Simulation summary

DFT (LDA) gives MoSi2-type Au2Al (biaxially strained by +1% in the (110) plane) an average volume per atom of 16.0 A^3/atom.
PET-OMat-S (machine-learned potential) predicts that InGa5As6 in Pmm2 has an average volume per atom of 24.7 A^3/atom.
MS0 gives Nb1 Ta4 W1 in C2/m an average volume per atom of 17.2 A^3/atom.
AM05 predicts that Al1 Ga1 Ge2 Pt2 in P-4m2 has an average volume per atom of 17.4 A^3/atom.
GFN1-xTB (tight binding) predicts that Al2PAs in P3m1 (-1.5% uniaxial strain along [0001]) has an average volume per atom of 21.3 A^3/atom.
DFT-r2SCAN gives Pb2MgSnSe4 in P2/m (+1.5% uniaxial strain along [010]) an average volume per atom of 26.9 A^3/atom.
MACE-MPA-0 (machine-learned potential) predicts that Cu1 Ge1 P2 in I-42d has an average volume per atom of 19.2 A^3/atom.
rev-vdW-DF2 gives At2 Zn1 in P-3m1 an average volume per atom of 36.3 A^3/atom.
HISS gives Au1 Pd2 Zn3 in P4/mmm (pressure: 2.5 GPa) an average volume per atom of 14.4 A^3/atom.
DFT-PBEsol gives GdVO4 (gadolinium orthovanadate) in P4/nbm an average volume per atom of 11.8 A^3/atom. Experimentally, GdVO4 (I41/amd) has a volume of 13.63 Å³/atom (diffraction).
DFT-PBEsol gives La1 S1 Te3 Tl2 Y1 in Pm an average volume per atom of 32.9 A^3/atom.
DFT-r2SCAN predicts that LiTaRuGe in F-43m has an average volume per atom of 14.1 A^3/atom.